Calculated properties

Hf2TiGeO8 (space group Cm), (001)-plane biaxial strain: -0.5% | r²SCAN | theoretical minimum direct energy gap 3.526 eV
wurtzite gallium nitride (space group P63mc), external pressure of 10 GPa | GGA-PBE | theoretical minimum direct energy gap 2.062 eV; vs expt.: GaN (wurtzite, P63mc) at ambient pressure: band gap 3.5 eV (300 K)
BN (boron nitride) (space group P-6m2) | PBE0@PBE | theoretical minimum direct energy gap 6.559 eV; vs expt.: BN (hexagonal (layered), P63/mmc): smallest direct gap 6.42 eV (film, 300 K, photocurrent excitation spectroscopy)
Cs4SnS4 (space group P-43m), uniaxial [110] strain of +1.5%, laterally clamped | HSE06@PBE | theoretical minimum direct energy gap 3.160 eV
ordered Hf0.25Zr0.25Ti0.5O2 (space group P2), uniaxially strained by +1% along [010] | r²SCAN | theoretical minimum direct energy gap 3.551 eV
ordered LiTa0.5Nb0.5O3 (space group R-3), uniaxially strained by -1.5% along [11-20] | RPBE | theoretical minimum direct energy gap 2.942 eV
Na2VNbO6 (space group Fm-3m) | GGA-PBEsol | theoretical minimum direct energy gap 0.556 eV
W4S3Se4Te (space group P3m1) | HSE06@PBE | theoretical minimum direct energy gap 1.154 eV
Cs2BaPbBr6 (space group P4/mmm) | HSE06@PBE | theoretical minimum direct energy gap 3.091 eV
ordered Sn0.75Si0.25C (space group P-43m), (001)-plane biaxial strain: +1.5% | r²SCAN | theoretical minimum direct energy gap 1.911 eV
PbCd2F6 (space group I4/mmm), (001)-plane biaxial strain: +3% | DFT-LDA | theoretical minimum direct energy gap 2.863 eV
MgPbO2 (space group P4/nmm), uniaxially strained by -1.6% along [001] | LAK | theoretical minimum direct energy gap 2.227 eV